Calculated properties

## Ti6C5S (space group C2/m), at 6 GPa
CHGNet 0.3.0 (machine-learned potential) results
atomic volume: 10.8 A^3/atom

## Fe3Pt2Pd (space group P4/mmm), spins parallel
DFT (LDA) results
atomic volume: 13.0 A^3/atom

## ordered Rh5Si0.5Ge2.5 (space group Pm)
DFT-PBEsol results
atomic volume: 13.7 A^3/atom

## SnZnCdMgS4 (space group I-4)
PET-OMat-S (machine-learned potential) results
atomic volume: 25.5 A^3/atom

## MnSn2 (space group I4/mcm), -1.2% biaxial strain in the (110) plane
DFT (r2SCAN) results
atomic volume: 21.1 A^3/atom
lab value: unstrained MnSn2 (I4/mcm): volume = 19.94 Å³/atom (157 K, diffraction)

## InAu6Pd (space group I4/mmm)
DFT-PBEsol results
atomic volume: 17.0 A^3/atom

## Nb2WV2 (space group R-3m)
MACE-MPA-0 (machine-learned potential) results
atomic volume: 15.9 A^3/atom

## Zn2MgSe3 (space group P-3m1)
MACE-MPA-0 (machine-learned potential) results
atomic volume: 19.8 A^3/atom

## ZnBaNaSb (space group F-43m)
DFT-PBEsol results
atomic volume: 29.9 A^3/atom

## V3Nb3Ge2Si (space group P-62m)
DFT-PBEsol results
atomic volume: 14.9 A^3/atom

## Zn3PtBa (space group Pm-3m)
DFT (r2SCAN) results
atomic volume: 23.4 A^3/atom

## Ag3Mg4 (space group I4/mmm)
DFT-PBEsol results
atomic volume: 18.3 A^3/atom

## CdHfF6 (space group P4/mmm), P4/mmm order with 33% unlike pairs
DFT-PBEsol results
atomic volume: 19.6 A^3/atom

## Zn6Cu4PdCo (space group I4/mmm)
DFT (r2SCAN) results
atomic volume: 12.5 A^3/atom

## ordered Hf0.5Zr0.5Mo2O8 (space group C2)
DFT-PBEsol results
atomic volume: 12.8 A^3/atom

## Fe2MoTiAs4 (space group Pm)
DFT-PBEsol results
atomic volume: 15.0 A^3/atom

## MnFePtNi (space group P4mm), at 12 GPa
DFT-PBEsol results
remark: not the ground state; doubtful: the cell's symmetry or starting geometry may have kept it from a lower structure
atomic volume: 11.6 A^3/atom

## MnNa2S2 (space group Ibam)
hybrid DFT (HSE06) results
remark: not the ground state
atomic volume: 22.5 A^3/atom

## InSc2YN (space group P4/mmm), -1.5% biaxial strain in the (100) plane
DFT-PBEsol results
atomic volume: 18.3 A^3/atom

## AuCuNiSr (space group Pm), +1% biaxial strain in the (100) plane
DFT-PBEsol results
atomic volume: 20.6 A^3/atom

## AgIn4Ni (space group P4/mmm), +1.5% biaxial strain in the (001) plane
DFT (r2SCAN) results
atomic volume: 21.0 A^3/atom

## beta-FeB
SevenNet-0 (machine-learned potential) results
atomic volume: 8.0 A^3/atom
lab value: volume = 8.23 Å³/atom (300 K, diffraction)

## GaPtRuMn (space group R3m)
DFT-PBEsol results
atomic volume: 13.7 A^3/atom

## Bi2O3 (space group P31c), -3.6% biaxial strain in the (0001) plane
DFT-PBEsol results
atomic volume: 14.4 A^3/atom
lab value: unstrained Bi2O3 (P-421c): volume = 16.91 Å³/atom (diffraction)